DFT results

HfSi2O6 (space group C222), at p = 4 GPa by PBE => lattice parameter along the a axis 5.150 Å, unit-cell edge length b 9.715 Å, lattice parameter c 5.964 Å, ρ_calc 3.680 g/cc, mean NN distance 1.650 Å, shortest Si–X distance (X in the first shell) 1.612 Å
tin(II) oxide, two-dimensional crystal by PBE => lattice parameter along the a axis 3.849 Å, mean NN distance 2.257 Å, thickness d from the bottommost to the topmost atom 2.359 Å
Ni2AgSn (space group Fm-3m), +2.4% biaxial strain in the (111) plane, other dimensions held by revPBE (remark: doubtful: it includes the strain energy of another functional's geometry) => strain energy E_s 3.173 meV atom⁻¹
TiS2 (space group P63/mmc), -0.5% uniaxial strain along [0001] by rVV10 => lowest Γ-point phonon frequency excluding acoustic modes (imaginary reported as negative) 25.37 cm-1
thallium lead triiodide (space group Cmcm), [001], [100] shear strain component = +3% by PBE => mean NN distance 3.307 Å, shortest I–X distance (X in the first shell) 3.256 Å, maximum first-shell bond length around iodine 3.490 Å
AlB5P6 (space group Amm2), at p = 1.5 GPa by rev-vdW-DF2 => maximum first-shell bond length around aluminum 2.172 Å, volumetric strain -4.823 %
NBT (space group P4mm), (001) in-plane biaxial strain of +0.5% by LDA => strain energy E_s 0.353 meV atom⁻¹, average in-plane stress (tensile positive) 1.029 GPa
CaSrHf2O6 (space group Pmm2) by r2SCAN (remark: doubtful) => harmonic mean of the directional hole effective masses 1.755 m0
TiSnPb2Se6 (space group Pmm2) by AM05 => N(E) within ~0.2 eV of E_F 0.149 states/eV per atom
delta′-niobium(III) nitride, +2% axial strain in the [0001] direction by r2SCAN => atomic volume 11 Å3/atom [experiment: unstrained NbN (P63/mmc): volume = 10.55 Å³/atom (diffraction)]
Pb2TiZr (space group Pmma) by PET-OMat-S (machine-learned potential) => E_f 0.0 eV atom⁻¹
tungsten(IV) telluride, two-dimensional crystal, uniaxial strain of -0.8% in the sheet plane, transverse to the shortest primitive vector by HSE06@PBE (remark: doubtful: the step to a band edge, which was taken from another method's bands, may not hold here) => computed E_gap 1.7 eV
SnSi4C5 (space group R3m), +1.6% axial strain in the [0001] direction by PBEsol => conduction-band effective mass 0.33 m0
Pt5B (space group I4/mmm) by PBE => E_f 0.0 eV atom⁻¹
NbAg2KS4 (space group I-42m) by PET-OMAD-S (machine-learned potential) (remark: doubtful: it relaxed to a cell whose proportions differ from the given one's by over 8%) => second-order elastic constant C44 7.79 GPa, Poisson's ratio (Hill) 0.397, v_L (polycrystal) 3.369 km/s, speed of sound (shear waves, polycrystal) 1.395 km/s, θ_D^el 163.2 K
AlScGa2N4 (space group R3m) by PBE (remark: doubtful: it includes the strain energy of another functional's geometry) => E_f -0.8 eV atom⁻¹